First-principles data

[DFT-PBEsol] Cu2CdSiS4 in Ama2: volume = 19.3 Å³/atom [measured: Cu2CdSiS4 (Pmn21): volume = 19.24 Å³/atom (diffraction)]
[PET-OMat-S+D3(BJ) (machine-learned potential)] C13H10N4S5 in C2: volume = 12.0 Å³/atom
[DFT-PBEsol] Mg2Mo4NiRh5 in I4/mmm, +1% biaxial strain in the (001) plane: volume = 14.4 Å³/atom
[r²SCAN+D3(BJ)] La2PbI2 in R-3m, -0.5% biaxial strain in the (001) plane: volume = 40.4 Å³/atom
[rVV10] C15H10O2 in P-1, at 4.5 GPa: volume = 7.8 Å³/atom [measured: C15H10O2 (P-1) at ambient pressure: volume = 9.78 Å³/atom (296 K, diffraction)]
[DFT-PBEsol] Ba2AgB2S6 in C2/m: volume = 22.3 Å³/atom
[TM] Sc4RuCo in I422, at 4 GPa: volume = 18.3 Å³/atom
[DFT-PBEsol] Ru2CuAl4 in R-3m: volume = 14.1 Å³/atom
[PET-OMat-S (machine-learned potential)] YZn4Ga2 in Cmmm, at 5 GPa: volume = 16.5 Å³/atom
[DFT-HSE06] VGe2 (vanadium digermanide) in P6222: volume = 14.2 Å³/atom
[PET-OMat-S (machine-learned potential)] Fe4CoGa5 in P4/mmm: volume = 12.1 Å³/atom
[DFT-HSE06] Na2LiWO3Br3 in R3: volume = 19.8 Å³/atom